compound & space group & case & theory & remark & theoretical direct band gap [eV] & experiment \\
\hline
rock-salt potassium bromide & Fm3̄m & at a pressure of 3 GPa & GGA-PBEsol & - & 4.707 & KBr (Fm-3m) at ambient pressure: band gap 7.3 eV (threshold of recombination-luminescence excitation) \\
rhombohedral ZrSiC₂ & R3m & - & LDA & - & 0.967 & - \\
rock-salt calcium selenide & Fm3̄m & +2% strain applied along the [001] axis & GW (G₀W₀@PBE) & - & 4.620 & unstrained CaSe (NaCl structure, Fm-3m): smallest direct gap 4.9 eV (2 K, at X) \\
zinc-blende gallium(III) phosphide & - & - & GW (G₀W₀@PBEsol) & - & 2.725 & smallest direct gap 2.9 eV (0 K) \\
ScAuO2 & P63/mmc & - & GLLB-SC & - & 3.685 & - \\
trigonal SrAlSiH & P3m1 & (0001) biaxial strain, ε = -2.25% & GW (G₀W₀@PBE) & - & 1.814 & - \\
zinc-blende ZnS & F4̄3m & (001) biaxial strain, ε = -3% & GW (G₀W₀@PBE) & - & 3.397 & unstrained ZnS (β, zincblende, F-43m): band gap 3.84 eV \\
rock-salt strontia & - & - & GW (G₀W₀@PBE) & - & 5.177 & smallest direct gap 5.79 eV (NaCl structure, 2 K, at X) \\
cubic indium(III) phosphide & F4̄3m & +0.75% strain applied along the [001] axis & GW (G₀W₀@PBE) & - & 1.256 & unstrained InP (F-43m): band gap 1.29 eV (298 K) \\
layered lithium cobaltate & R3̄m & - & HSE06 & - & 4.335 & - \\
orthorhombic TiMoN₂ & Imm2 & (001) biaxial strain, ε = -1.6% & r2SCAN+rVV10 & doubtful: the gap is so narrow that the bands may be crossed or inverted & 0.143 & - \\
rhombohedral ordered In₀.₅Ga₀.₅N & R3m & -0.5% strain applied along the [0001] axis & GGA-PBEsol & - & 0.213 & In0.5Ga0.5N (alloy, wurtzite, P63mc): band gap 1.75 eV (film, 295 K, optical absorption) \\
trigonal BaMg₂Sb₂ & P3̄m1 & - & PBE+D3(BJ) & - & 1.589 & - \\
CsCl-type CsBr & Pm-3m & - & GW (G₀W₀@PBE) & - & 6.670 & band gap 7.3 eV (CsCl type, mostly low-temperature values) \\
zinc-blende cadmium selenide & F4̄3m & - & LDA & - & 0.373 & band gap 1.7 eV (zincblende, 300 K) \\
CuAu-ordered GaAlAs2 & P-4m2 & - & GGA-PBE & - & 1.058 & - \\
AlBAs2 & R3m & - & HSE06@PBE & - & 1.317 & - \\
2H-copper indium oxide & - & - & r²SCAN & - & 1.156 & - \\
CsCaH3 & Pm-3m & - & GLLB-SC & - & 6.455 & - \\
2H-silver indium oxide & - & - & GGA-PBE & - & 1.056 & AgInO2 (3-layer polytype, R-3m): smallest direct gap 3.0 eV (powder, diffuse reflectance) \\
antifluorite lithium selenide & - & - & revPBE & - & 3.328 & - \\
antifluorite disodium sulfide & - & - & GW (G₀W₀@PBEsol) & - & 4.147 & - \\
cubic cerium(IV) oxide & - & - & HSEsol & - & 3.653 & smallest direct gap 3.27 eV (cubic fluorite, powder, UV-vis absorption) \\
tetragonal Sc₂InN₃ & I4/mmm & (001) biaxial strain, ε = +1.5% & LDA & - & 0.496 & - \\
marcasite-type iron diselenide & Pnnm & +2% strain applied along the [001] axis & HSEsol & - & 2.121 & - \\
2H-silicon carbide & P6₃mc & (101̄0) biaxial strain, ε = +1.5% & r²SCAN & - & 4.412 & unstrained SiC (3C, F-43m): smallest direct gap 6.0 eV (298 K) \\
tetragonal LiBGeO₄ & I4̄ & at a pressure of 6 GPa & GLLB-SC & - & 8.204 & - \\
cubic zinc(II) selenide & - & (001) biaxial strain, ε = -0.8% & GGA-PBEsol & - & 1.243 & unstrained ZnSe (zincblende, F-43m): band gap 2.67 eV \\
fluorite-type barium fluoride & - & +2.4% strain applied along the [001] axis & vdW-DF & - & 6.545 & unstrained BaF2 (fluorite, Fm-3m): smallest direct gap 11.0 eV (single crystal, Γ15-Γ1 interband transition, above exciton peak, reflection spectra) \\
hexagonal boron nitride (BN) & P6̄m2 & (0001) biaxial strain, ε = -3% & HSE06@PBE & - & 6.093 & BN (hexagonal layered, P63/mmc): smallest direct gap 6.36 eV (film, 300 K, photocurrent excitation spectroscopy) \\
tetragonal ordered Sc₀.₅In₀.₅N & P4/mmm & [001]–[110] shear strain: +5.4% & HSE06 & - & 1.697 & - \\
fluorite-type strontium chloride & Fm3̄m & at a pressure of 3 GPa & GW (G₀W₀@LDA) & doubtful: the step to a band edge, which was taken from another method's bands, may not hold here & 8.040 & SrCl2 (Fm-3m) at ambient pressure: band gap 7.5 eV (Cl K and L2) \\